DFT results

## Ga4TeSe2S (R3m), -2.4% biaxial strain in the (0001) plane
CHGNet 0.3.0+D3(BJ) (machine-learned potential) results
V/N: 23.3 A^3/atom

## TiSiO4 (C2), +3% uniaxial strain along [001]
revPBE results
elastic strain energy: 3.149 meV per atom
longitudinal stress in uniaxial tension (+) or compression (−): 0.923 GPa

## NiAs-type manganese arsenide
DFT (PBEsol) results
magnetic moment: 1.45 μB/atom
experimental value: saturation moment per atom 1.725 μB (hexagonal NiAs-type, 4.2 K)

## K2SbNbO6 (Pmm2), -2% biaxial strain in the (100) plane
DFT (LDA) results
computed band gap E_g: 0.65 eV

## CdCl2 (R-3m), +1.5% shear strain between [0001] and [1-100]
HSE06@PBE results
computed direct band gap: 4.913 eV
experimental value: unstrained CdCl2 (R-3m): band gap 6.4 eV (single crystal, near-normal-incidence reflectance)

## TiSi2O6 (C2), -1% biaxial strain in the (100) plane
DFT (PBE) results
elastic strain energy: 0.538 meV per atom
average of the two in-plane principal stresses (tension taken as positive): -0.610 GPa

## IrNiCu2Al4 (Pmmm)
DFT (PBEsol) results
remark: doubtful: it includes the strain energy of another functional's geometry
enthalpy of formation: -0.51 eV/atom

## scheelite zirconium germanate
DFT (r2SCAN) results
bulk modulus B_0: 228 GPa
experimental value: bulk modulus 238 GPa (high-pressure angle-dispersive powder X-ray diffraction)

## MnFeBr4, sheet, +4% uniaxial strain in its plane, at right angles to a shortest lattice vector, other dimensions held
DFT (PBE) results
remark: doubtful: it includes the strain energy of another functional's geometry
elastic strain energy: -4.847 meV per atom

## Ru2GaBi (P2_1)
PET-OMAD-S (machine-learned potential) results
V/N: 16.4 A^3/atom

## InAlN2 (P3m1), -1.5% uniaxial strain along [0001]
PBE+D3(BJ) results
hole effective mass m_h* harmonically averaged over directions: 0.458 m_0
elastic strain energy: 2.338 meV per atom
longitudinal stress in uniaxial tension (+) or compression (−): -3.717 GPa

## BiSbS3, sheet, on the lattice of BiSbSe3
hybrid DFT (HSE06) results
remark: doubtful
valence band maximum below the vacuum level: 6.68 eV

## PdNiSi2 (Pmn2_1)
DFT (PBEsol) results
V/N: 13.3 A^3/atom

## NbPBr (P-6m2)
DFT (LDA) results
remark: doubtful
density of states N(E) averaged over approximately E_F ± 0.2 eV: 0.397 states/eV per atom

## Ge2SiN4 (P2_1/m), +3% uniaxial strain along [001]
DFT (PBE) results
electron band mass: 0.32 m_0

## Al2PAs (P3m1), +3% biaxial strain in the (0001) plane
GW (G0W0 from PBE) results
computed band gap E_g: 2.05 eV

## Ni4CuIn5 (P4/m)
DFT (LDA) results
V/N: 14.6 A^3/atom

## zinc oxide (ZnO) (R-3m)
r²SCAN+D3(BJ) results
D_calc: 6.982 g/cm3
mean distance to the closest neighbouring atom: 2.131 Å
unit cell dimension a: 3.015 Å
unit cell dimension c: 7.374 Å
⟨d_NN⟩ (Zn site, 2-fold coordination): 2.131 Å
experimental value: ZnO (hexagonal (6mm), P63mc): density 5.68 g/cm³ (single crystal)

## cadmium chromium sulfide thiospinel
PET-OMat-S (machine-learned potential) results
V/N: 19.6 A^3/atom
experimental value: volume 19.05 Å³/atom (diffraction)

## ZrWO5 (Pmn2_1), +1.2% biaxial strain in the (010) plane
DFT (PBEsol) results
electron band mass: 0.61 m_0

## AgCrSeTe (R3m), +1.5% biaxial strain in the (0001) plane
DFT (r2SCAN) results
density of states N(E) averaged over approximately E_F ± 0.2 eV: 0.445 states/eV per atom
average Fermi velocity: 3.841 10⁵ m/s
spin polarization near the Fermi level: 95.88 %
largest atomic spin magnetic moment: 3.436 μ_B

## dimolybdenum nitride (Mo2N) (R-3m), +1.5% uniaxial strain along [0001], other dimensions held
DFT (PBEsol) results
density of states N(E) averaged over approximately E_F ± 0.2 eV: 0.565 states/eV per atom
average Fermi velocity: 4.055 10⁵ m/s
elastic strain energy: 3.824 meV per atom
longitudinal stress in uniaxial tension (+) or compression (−): 7.653 GPa

## molybdenum trioxide-II, -0.5% uniaxial strain along [010]
rev-vdW-DF2 results
V/N: 12.8 A^3/atom
experimental value: unstrained MoO3 (Pnma): volume 12.68 Å³/atom (293 K, diffraction)

## S2SiO6 (P2_1/c)
HSE06@PBE results
computed direct band gap: 7.033 eV